Computed values

γ-titanium aluminide (space group P4/mmm), -3% uniaxial strain along [001], other dimensions held by HISS => computed bandgap energy 0.00 eV [experiment: unstrained TiAl (phase not stated): band gap 0 eV (metallic, no gap)]
Ba2SSe (space group R3m), on the lattice of Sr2SSe by HSE06 => computed bandgap energy 2.73 eV
HfTiNbCu (space group P4mm), on the lattice of HfTiNbAu by vdW-DF3-opt1 => computed bandgap energy 0.00 eV
BaSrHf2O6 (space group R3), at 10 GPa by HSE06 => computed bandgap energy 6.19 eV
AlB2-type calcium disilicide, at 2.5 GPa by WC => computed bandgap energy 0.00 eV [experiment: CaSi2 (6-layer polytype, R-3m) at ambient pressure: band gap 0 eV (metallic, no gap)]
MgCd3S2Se2 (space group R-3m) by HSE06 => computed bandgap energy 0.84 eV
rutile vanadium dioxide, at 4.5 GPa by LDA => computed bandgap energy 0.00 eV [experiment: VO2 (phase not stated) at ambient pressure: band gap 0.67 eV (semiconducting state, below transition)]
BaHfF6 (space group R-3m) by HLE16 => computed bandgap energy 7.29 eV
fluorite ceria, -1.5% biaxial strain in the (110) plane by HSE06 => computed bandgap energy 3.53 eV [experiment: unstrained CeO2 (Fm-3m): band gap 3.15 eV]
hexagonal yttrium oxide (space group P-3m1), at 8 GPa by GW (G₀W₀@HSE06) => computed bandgap energy 6.53 eV [experiment: Y2O3 (Ia-3) at ambient pressure: band gap 5.6 eV (approximate)]
MgCdSe2 (space group P-4m2), on the lattice of MgCdS2 by GLLB-SC => computed bandgap energy 3.18 eV
3R-Lu2CCl2, at 3 GPa by N12-SX => computed bandgap energy 1.32 eV
MgZnCdS3 (space group P1) by HSE06 => computed bandgap energy 3.17 eV
HfRh2Zn (space group Fm-3m) by r2SCAN => computed bandgap energy 0.00 eV
SnPtMo2S8 (space group P-6m2) by HSE06+D3(BJ) => computed bandgap energy 0.00 eV
Sc2TiInO (space group P4/mmm) by HSE06 => computed bandgap energy 0.00 eV
K3Sb (space group P63/mmc) by GW (G₀W₀@PBE) => computed bandgap energy 0.83 eV [experiment: band gap 1.1 eV (hexagonal, Na3As type, n-type)]
RbAlC2O6 (space group R-3), on the lattice of KAlC2O6 by DD-r2SCANH => computed bandgap energy 9.20 eV
Fe2Sb2O7 (space group C2/m) by PBEsol (remark: not the ground state) => computed bandgap energy 0.00 eV
wurtzite zinc oxide by mBJ => computed bandgap energy 2.59 eV [experiment: band gap 3.3 eV (hexagonal)]
AlIn4P4Sb (space group P1) by evGW0@r2SCAN => computed bandgap energy 1.57 eV
Ge2BiGaTe5 (space group Cm), on the lattice of Ge2BiSbTe5 by HSE06 => computed bandgap energy 0.60 eV
Sr3CaSe4 (space group Cmmm) by PBEsol0+SOC => computed bandgap energy 3.42 eV
SnTi2Se6 (space group R-3) by MS-PBEl => computed bandgap energy 0.00 eV
In2GaAlP4 (space group I-4) by HISS+SOC => computed bandgap energy 2.57 eV [experiment: Al0.25Ga0.25In0.5P (alloy, F-43m): band gap 2.25 eV (disordered alloy, at direct-indirect crossover composition)]
Al3PAs2 (space group I-4m2), -0.8% biaxial strain in the (110) plane by mTASK => computed bandgap energy 2.60 eV
BaAl2Se2Te2 (space group Cccm), -1% uniaxial strain along [100] by MVS => computed bandgap energy 2.96 eV
PbMnBr2I2 (space group C2/m), on the lattice of PbCdBr2I2 by HSE06+D3(BJ) => computed bandgap energy 3.22 eV
VWIrPt (space group Pmmm), on the lattice of VWIrNi by MS0 => computed bandgap energy 0.00 eV
Cs3Rb2CuSb2 (space group R-3m), +4.5% shear strain between [0001] and [11-20] by vdW-DF3-opt1 => computed bandgap energy 0.84 eV
SrMgNI (space group P-3m1) by HSE06 => computed bandgap energy 1.98 eV
Ba2MgF6 (space group I4/mmm) by HSE06 => computed bandgap energy 9.02 eV